Calculated properties

Crystal, Symmetry, Case, Functional, Remark, Result, expt.
B2 AuZn, "Pm-3m, no. 221", -, PBEsol, doubtful, average Fermi velocity 16.05 10⁵ m/s, -
BaSi, "Cmcm, no. 63", -, rSCAN, doubtful, average Fermi velocity 3.107 10⁵ m/s, -
hcp Mg, -, at a pressure of 6 GPa, PW91, -, average Fermi velocity 9.837 10⁵ m/s, -
rocksalt HfN, "Fm-3m, no. 225", -, PBE, doubtful, average Fermi velocity 10.70 10⁵ m/s, -
Mg2PdZn, "P4/mmm, no. 123", -, PBE, doubtful, average Fermi velocity 9.586 10⁵ m/s, -
HfMoN2, "P-3m1, no. 164", -, PW91, doubtful, average Fermi velocity 3.433 10⁵ m/s, -
TaCo2Ag, "P4/mmm, no. 123", -, MS2, -, average Fermi velocity 3.907 10⁵ m/s, -
L12 LaPb3, -, -1% (001) biaxial strain, PBEsol, doubtful, average Fermi velocity 5.270 10⁵ m/s, -
As, "Pm-3m, no. 221", -, PBEsol, -, average Fermi velocity 16.82 10⁵ m/s, -
hcp Ag, -, -, PW91, doubtful, average Fermi velocity 13.02 10⁵ m/s, -
L12 LuAl3, -, +1% (001) biaxial strain, PBEsol, doubtful, average Fermi velocity 6.926 10⁵ m/s, -
Fe3Ge, "Fm-3m, no. 225", -, PW91, -, average Fermi velocity 2.784 10⁵ m/s; spin polarisation of the electronic states near the Fermi level -17.75 %; largest on-site spin moment 2.548 μ_B, "Fe3Ge (Pm-3m): ordered moment = 2.2 μB (for Fe, magnetization and Mossbauer spectroscopy)"
In2NSb, "R3m, no. 160", uniaxial strain ε = -0.75% along [11-20], PBE, doubtful, average Fermi velocity 5.053 10⁵ m/s, -
Ti2Ag, "I4/mmm, no. 139", using the Zr2Ag cell parameters, optB88-vdW, -, average Fermi velocity 2.859 10⁵ m/s, -
Heusler TiCo2Sn, "Fm-3m, no. 225", at a pressure of 4.5 GPa, LAK, -, average Fermi velocity 4.525 10⁵ m/s; largest on-site spin moment 1.364 μ_B, "TiCo2Sn (Fm-3m) at ambient pressure: ordered moment = 1.03 μB (for Co, Moment per Co)"
BaGe, "Cmcm, no. 63", "under uniaxial strain of +2% in the [001] direction, other dimensions fixed", PBE, doubtful, average Fermi velocity 3.218 10⁵ m/s, -